WC predicts that sodium titanium tin oxide (Na<sub>4</sub>TiSnO<sub>6</sub>) (space group No. 5) (remark: doubtful: it includes the strain energy of another functional's geometry) has an excess enthalpy over a mechanical mixture of C2/c Na<sub>2</sub>TiO<sub>3</sub> and C2/c Na<sub>2</sub>SnO<sub>3</sub> of 25.69 meV atom⁻¹.

MACE-MPA-0 (machine-learned potential) gives O<sub>N</sub> in AsIn<sub>3</sub>NP (space group No. 156) (substitution level 1/4) a substitution energy of -3.2 eV.

PBE predicts that Cu<sub>Zn</sub> (site 1 of 5) in magnesium zinc oxide (MgZn<sub>5</sub>O<sub>6</sub>) (space group No. 156) (substitution level 1/15) has a total spin magnetic moment of the cell of 0.999 μB and a maximum atom-resolved spin moment of 0.562 μB.

PBEsol predicts that hexagonal ReB2 (space group P63/mmc) has a D(E) averaged from about 0.4 eV below to about 0.4 eV above E<sub>F</sub> of 0.220 states/eV per atom.

PET-OMAD-S+D3(BJ) (machine-learned potential) gives a neutral Se-on-S antisite (next to 1 Hf and 2 Sn) in HfSnS2Se2 (space group Pm) (24-atom cell, from the pure elements) a ΔE<sub>f</sub> of 0.4 eV.

PBEsol predicts that a (001)-oriented surface of tungsten molybdenum silicide (WMoSi<sub>4</sub>) (space group No. 141) (7.8 Å thick film) has a WF of 4.5 eV.

PET-OMat-S+D3(BJ) (machine-learned potential) gives a two-dimensional crystal of titanium tin platinum selenide (TiSnPtSe<sub>6</sub>) (space group No. 8) (1-layer slab) a cleaving energy of 0.5 J m⁻².

r2SCAN predicts that a (110)-oriented fluorite-type Al<sub>2</sub>Pt surface (8.3 Å thick film) has a mean distance to the closest neighbouring atom of 2.494 Å, a height difference between the highest and lowest nuclei in the film of 6.060 Å and a separation of the closest pair of atoms of 2.490 Å.

PBE gives Hf3CoPd2Ge3 (space group Amm2) a calculated energy band gap of 0.0 eV.

vdW-DF-C09 gives As substituting for Se in WNbS2Se2 (space group P-6m2) (12.5% As) a D(E) averaged from about 0.4 eV below to about 0.4 eV above E<sub>F</sub> of 0.435 states/eV per atom.

WC gives a (110)-oriented intermetallic Ni<sub>3</sub>Cu<sub>2</sub>Al<sub>5</sub> surface (space group No. 123) (4.1 Å thick film) a WF of 4.5 eV.

r2SCAN+D3(BJ) gives a two-dimensional crystal of CdI2-type I<sub>2</sub>Mg (space group No. 164) (2L) an ionisation energy of 6.7 eV.

PET-MAD-S 1.6 (machine-learned potential) gives a (010)-oriented Ge<sub>3</sub>SiW<sub>2</sub> surface (space group No. 38) (9.4 Å thick film) a surface energy σ of 1.6 J m⁻².

PBEsol gives gallium aluminum phosphide (GaAl<sub>2</sub>P<sub>3</sub>) (space group No. 156) a ΔH<sub>f</sub> of -0.5 eV/atom.

HSEsol predicts that neutral V<sub>Pb</sub> in Pb<sub>2</sub>SSe (space group No. 166) (supercell of 28 atoms) has a calculated widest gap in the density of states around E<sub>F</sub> of 1.127 eV and a calculated energy gap between occupied and unoccupied states of 0.000 eV. In the lab, undoped PbS0.5Se0.5 (alloy, Fm-3m) shows a band gap of 0.33 eV (300 K).

r2SCAN+rVV10 gives Nb6Si2CN3 (space group Amm2) a D(E) averaged from about 0.4 eV below to about 0.4 eV above E<sub>F</sub> of 0.453 states/eV per atom.

PBE0 gives Hg<sub>Y</sub> in yttrium aluminum nitride (YAlN<sub>2</sub>) (space group No. 166) (substitution level 1/7) a calculated widest gap in the density of states around E<sub>F</sub> of 1.909 eV and a calculated energy gap between occupied and unoccupied states of 0.000 eV.

PBE gives a (11-20)-oriented Pb<sub>5</sub>S<sub>4</sub>Se surface (space group No. 166) (4.2 Å thick film) an ionisation energy of 4.7 eV.

SevenNet-0+D3(BJ) (machine-learned potential) predicts that HfNbO8SrTa (space group No. 8) has a ΔH<sub>f</sub> of -3.0 eV/atom.

PBE+D3(BJ) predicts that a two-dimensional crystal of tantalum tungsten selenide (TaWSe<sub>4</sub>) (space group No. 59) (1-layer slab) has a mean distance to the closest neighbouring atom of 2.556 Å, a distance between the outermost atomic planes of 3.406 Å, a length of lattice vector a of 3.366 Å and a lattice constant b of 5.838 Å.

PBE predicts that In<sub>Ti</sub> (site 2 of 2) in potassium lanthanum titanium oxide (KLaTi<sub>2</sub>O<sub>6</sub>) (space group No. 8) (substitution level 1/6) has a length of lattice vector a of 5.654 Å, a lattice constant b of 5.650 Å, a lattice parameter c of 7.985 Å, a mean distance between the dopant and its 6 nearest neighbours of 2.151 Å and an atomic volume change ΔΩ/Ω<sub>0</sub> of 3.736 %.

rev-vdW-DF2 predicts that Sb substituting for S (site 4 of 8) in TaWMo2S8 (space group P3m1) (4.17% Sb) (remark: doubtful: the average over energy may be far from the value at the Fermi level itself, and can even change the other way) has a D(E) averaged from about 0.4 eV below to about 0.4 eV above E<sub>F</sub> of 0.196 states/eV per atom.

HSEsol predicts that a (11-20)-oriented CGe<sub>2</sub>Si<sub>2</sub>Sn surface (space group No. 156) (7.6 Å thick film) has an electron affinity (EA) of 4.6 eV.

PBEsol gives a (110)-oriented cubic AlP surface (15.5 Å thick film) a surface energy σ of 1.0 J m⁻².